We ran DD-r²SCANH on a Zn substitutional on Cd (Zn_Cd) in As1 Cd1 In1 S1 (R3m, #160) (1 out of 7) and found that its calculated widest gap in the density of states around E_F is 1.069 eV and its calculated electronic gap between occupied and empty levels is 1.069 eV.

When Cs2PtP2 (C2/c) is calculated with DFT-HSE06, the calculated widest gap in the density of states around E_F is 1.458 eV and the calculated electronic gap between occupied and empty levels is 1.458 eV.

When Ca substituting for Lu in scheelite-type LuVO4 (I41/a) (1 in 4) is calculated with DFT-HSE06, the calculated widest gap in the density of states around E_F is 3.675 eV, the calculated electronic gap between occupied and empty levels is 0.000 eV, the total magnetization of the cell is 1 μB and the maximum site-projected spin moment is 0.159 μB. Measurements on undoped LuVO4 (I41/amd) find a band gap of 3.8 eV (single crystal).

We ran DFT-HSE06 on Cd2 Te7 Zn5 (R3m, #160) and found that its calculated widest gap in the density of states around E_F is 1.796 eV and its calculated electronic gap between occupied and empty levels is 1.796 eV.

We ran DFT-HSE06 on a Pb substitutional on Sb (Pb_Sb) (site 1 of 2) in Sb4 Sn1 Te7 (P-3m1, #164) (1 out of 12) and found that its calculated widest gap in the density of states around E_F is 0.247 eV and its calculated electronic gap between occupied and empty levels is 0.000 eV.

We ran DFT-PBEsol on a Ge substitutional on O (Ge_O) (site 3 of 4) in h-yttrium indium oxide (1 out of 18) and found that its calculated widest gap in the density of states around E_F is 1.284 eV and its calculated electronic gap between occupied and empty levels is 0.125 eV. In the lab, undoped YInO3 (P63cm) shows a band gap of 3.8 eV (powder, diffuse reflectance edge).

When a Co substitutional on Cu (Co_Cu) in copper(I) dicyanamide (CuC2N3) (Cmcm, #63) (1 out of 8) is calculated with TPSSh, the calculated widest gap in the density of states around E_F is 1.923 eV, the calculated electronic gap between occupied and empty levels is 1.923 eV, the total magnetization of the cell is 2 μB and the maximum site-projected spin moment is 1.838 μB.

When a Hf substitutional on Sc (Hf_Sc) in F7 In1 Sc2 (Cmmm, #65) (1 out of 8) is calculated with DFT-PBEsol, the calculated widest gap in the density of states around E_F is 3.811 eV and the calculated electronic gap between occupied and empty levels is 0.000 eV.

We ran DFT-HSE06 on a Te substitutional on P (Te_P) in Ga3 N2 P1 (Imm2, #44) (1 out of 5) and found that its calculated widest gap in the density of states around E_F is 0.600 eV and its calculated electronic gap between occupied and empty levels is 0.000 eV.

We ran DD-RSH-CAM on a neutral missing Ca atom (v_Ca) in Ca2 Fe1 La1 O6 (R-3, #148) (cell size N_atoms = 40) (remark: not the ground state; doubtful) and found that its calculated widest gap in the density of states around E_F is 1.504 eV.

When an In substitutional on Zn (In_Zn) in Ge2 Na2 Se6 Zn1 (Fmmm, #69) (1 out of 4) is calculated with DFT-PBEsol, the calculated widest gap in the density of states around E_F is 0.975 eV and the calculated electronic gap between occupied and empty levels is 0.000 eV. In the lab, undoped Ge2 Na2 Se6 Zn1 (tetragonal) shows a band gap of 2.36 eV.

We ran DFT (LDA) on minium (lead(II,IV) oxide) and found that its calculated widest gap in the density of states around E_F is 1.129 eV and its calculated electronic gap between occupied and empty levels is 1.129 eV. When it is measured, the band gap is 2.14 eV (red lead).

When ordered Si0.5Ge0.5 (Pmmn, #59) is calculated with DFT-HSE06, the calculated widest gap in the density of states around E_F is 0.714 eV and the calculated electronic gap between occupied and empty levels is 0.714 eV. As measured, Si0.5Ge0.5 (alloy, amorphous) has an optical gap of 1.43 eV (film, hydrogenated a-Si,Ge:H, about 50 at.% Ge, magnetron sputtered, Tauc plot).

We ran DD-RSH-CAM on Ag2InBSe4 (I-4) and found that its calculated widest gap in the density of states around E_F is 1.753 eV and its calculated electronic gap between occupied and empty levels is 1.753 eV.

When a neutral missing Bi atom (v_Bi) (site 2 of 2) in Bi2 Mn1 O6 Zn1 (R3, #146) (cell size N_atoms = 30) is calculated with evGW0@r²SCAN (remark: doubtful), the calculated widest gap in the density of states around E_F is 0.891 eV.

When barium nickelate (BaNiO3) (P63mc, #186) is calculated with sX-LDA, the calculated widest gap in the density of states around E_F is 3.124 eV and the calculated electronic gap between occupied and empty levels is 3.124 eV.

We ran DFT-r2SCAN on a Co substitutional on In (Co_In) in spinel cadmium indate (Fd-3m, #227) (1 out of 8) and found that its calculated widest gap in the density of states around E_F is 0.785 eV and its calculated electronic gap between occupied and empty levels is 0.785 eV.

When a P substitutional on Si (P_Si) (site 2 of 4) in ordered Sn0.2Si0.8 (C2/c, #15) (1 out of 24) is calculated with DFT-HSE06, the calculated widest gap in the density of states around E_F is 0.425 eV and the calculated electronic gap between occupied and empty levels is 0.000 eV.

When a Bi substitutional on In (Bi_In) in thortveitite-type indium disilicate (1 out of 6) is calculated with DFT-r2SCAN, the calculated widest gap in the density of states around E_F is 3.553 eV and the calculated electronic gap between occupied and empty levels is 3.553 eV.

We ran DFT-HSE06 on an O substitutional on N (O_N) in N2 Rb2 Te1 (C2/c, #15) (1 out of 12) and found that its calculated widest gap in the density of states around E_F is 2.053 eV, its calculated electronic gap between occupied and empty levels is 2.053 eV, its total magnetization of the cell is 1 μB and its maximum site-projected spin moment is 0.334 μB.

We ran DFT-HSE06 on a neutral missing S atom (v_S) in Mo1 S1 Te1 (P-6m2, #187) (cell size N_atoms = 54) and found that its calculated widest gap in the density of states around E_F is 0.601 eV, its calculated electronic gap between occupied and empty levels is 0.000 eV, its total magnetization of the cell is 4 μB and its maximum site-projected spin moment is 1.047 μB.

We ran CAM-B3LYP on As3 Ga2 In2 Sb1 (Pmm2, #25) and found that its calculated widest gap in the density of states around E_F is 1.755 eV and its calculated electronic gap between occupied and empty levels is 1.755 eV.

When Br substituting for Cl in a sheet of ScOCl (1 in 8) is calculated with DFT-HSE06, the calculated widest gap in the density of states around E_F is 5.463 eV and the calculated electronic gap between occupied and empty levels is 5.463 eV.

When a Ga substitutional on Al (Ga_Al) in Al1 As1 Cd1 Se1 (R3m, #160) (1 out of 7) is calculated with DFT-r2SCAN, the calculated widest gap in the density of states around E_F is 1.482 eV and the calculated electronic gap between occupied and empty levels is 1.482 eV.